Computed values

RPBE predicts that a freestanding sheet of HfSTe has a vacuum work function of 4.54 eV.
PBE0@PBE predicts that the (110) surface of BN [F-43m] (12.7 Å film) has a computed lowest direct bandgap of 5.330 eV. Experiment gives BN (hexagonal layered, P63/mmc) a smallest direct gap of 6.36 eV (film, 300 K, photocurrent excitation spectroscopy).
PBE gives Ga₂In₃PAs₄ [Imm2] an a of 4.208 angstrom, a b-axis length of 4.220 angstrom, a unit cell dimension c of 29.92 angstrom, a mass density of 5.091 g/cc, an avg. NN distance rNN of 2.566 angstrom and a closest atom–atom distance of 2.462 angstrom.
PBE gives a neutral Ge vacancy (site 1 of 5) in SiGe5N8 [Pm] (28-atom cell) a net spin magnetization integrated over the cell of 4.001 Bohr magnetons and a highest spin magnetic moment among all atomic sites of 0.697 Bohr magnetons.
rev-vdW-DF2 gives V_O[0] (site 6 of 6) in monoclinic tungsten(VI) oxide [P2₁/c] (supercell of 32 atoms) a computed E_LUMO − E_HOMO of 0.000 eV.
PBEsol gives PZO (PbZrO₃) [P4mm] an a of 4.117 angstrom, a unit cell dimension c of 4.254 angstrom, a mass density of 7.977 g/cc, an avg. NN distance rNN of 2.134 angstrom and a mean Zr–neighbor distance (6 nearest neighbors) of 2.099 angstrom. When PbZrO3 (Pbam) is measured, the density is 8.3 g/cm³.
vdW-DF2 predicts that silver(I) iodide (AgI) [Fm-3m] has a maximum zone-centre vibrational frequency of the computational cell of 88.78 cm^-1.
PBEsol gives Ga substituting for Cd in CdIn2Se4 [P-42m] (1 in 4) a substitution energy of 0.58 eV.
PBE gives a neutral Cd vacancy in CdO [F-43m] (32-atom cell) an avg. 1NN radial relaxation around the defect (+ outward, − inward) of 0.266 angstrom and a maximum change in position of a host atom of 0.266 angstrom.
PBEsol predicts that Li₂AgNaH₈N₄ [C2] has an average electron effective mass of 0.55 m_0.
RPBE predicts that Na₄KCs₃Se₄ [P-43m] (remark: doubtful: it includes the strain energy of another functional's geometry) has a KNaSe–CsNaSe mixing energy (F-43m endmembers as reference) of 5.987 meV per atom.
PET-OMat-S+D3(BJ) (machine-learned potential) predicts that a freestanding sheet of Sb₂TeSe₂ (remark: doubtful: the cell and its end members may not have kept one structure) has an E_mix (reference: Sb₂Se₃ and Sb₂Te₃ sheets of the same type) of 1.634 meV per atom.